WMoSe2Te2 (P3m1), +1.5% biaxial strain in the (0001) plane by r²SCAN+rVV10 (remark: without LO-TO splitting) -> highest-frequency Γ mode without LO–TO splitting 336 cm^-1
HfZrGeTiO8 (I-4) by SevenNet-0+D3(BJ) (machine-learned potential) (remark: without LO-TO splitting) -> highest-frequency Γ mode without LO–TO splitting 739 cm^-1
ordered Sn0.5Si0.5O2 (Cmmm, orthorhombic), -1.5% (001) biaxial strain, out-of-plane dimension fixed by GGA-PBEsol (remark: without LO-TO splitting) -> highest-frequency Γ mode without LO–TO splitting 870 cm^-1
Ca2Cu3O5 (Immm) by CHGNet 0.3.0 (machine-learned potential) (remark: without LO-TO splitting) -> highest-frequency Γ mode without LO–TO splitting 510 cm^-1
platinum diselenide, free-standing 2D crystal by GGA-PBEsol (remark: without LO-TO splitting) -> highest-frequency Γ mode without LO–TO splitting 231 cm^-1
HfZrV2O8 (Pm, monoclinic) by PET-OMat-S (machine-learned potential) (remark: without LO-TO splitting) -> highest-frequency Γ mode without LO–TO splitting 937 cm^-1
gold monobromide, free-standing 2D crystal, ε_biax = +2% in plane by GGA-PBEsol (remark: without LO-TO splitting) -> highest-frequency Γ mode without LO–TO splitting 245 cm^-1
Sc3BSn (Pm-3m, cubic), uniaxial strain ε = +2% along [111] by GGA-PBE (remark: without LO-TO splitting) -> highest-frequency Γ mode without LO–TO splitting 466 cm^-1
KSbS2 (R-3m, rhombohedral) by LDA (remark: without LO-TO splitting) -> highest-frequency Γ mode without LO–TO splitting 260 cm^-1
zinc-blende Si0.5Ge0.5 by r²SCAN (remark: without LO-TO splitting) -> highest-frequency Γ mode without LO–TO splitting 413 cm^-1 [measured: Si0.5Ge0.5 (diamond-type random alloy, Fd-3m): highest zone-centre phonon = 490 cm⁻¹ (film, 300 K, Raman scattering)]
B1 scandium arsenide by r²SCAN (remark: without LO-TO splitting) -> highest-frequency Γ mode without LO–TO splitting 234 cm^-1
AlSnTe2 (P4/mmm, tetragonal) by GGA-PBEsol (remark: without LO-TO splitting) -> highest-frequency Γ mode without LO–TO splitting 114 cm^-1